We ran HSE06 on Ni3V2O8 in R-3m and found that its calculated least direct gap is 3.78 eV. In the lab, Ni3V2O8 (Kagome staircase, commensurate antiferromagnetic state, Cmce) shows a band gap of 2.35 eV (single crystal, 1.6 K, optical absorption).
We ran HSE06 on Bi4O5Se in P2/c and found that its calculated least direct gap is 2.09 eV.
When BiKP2Se6 in P21 is calculated with r2SCAN+rVV10, the calculated least direct gap is 2.15 eV.
We ran HSE06 on Li3PS4 (lithium tetrathiophosphate) in P63mc and found that its calculated least direct gap is 3.34 eV.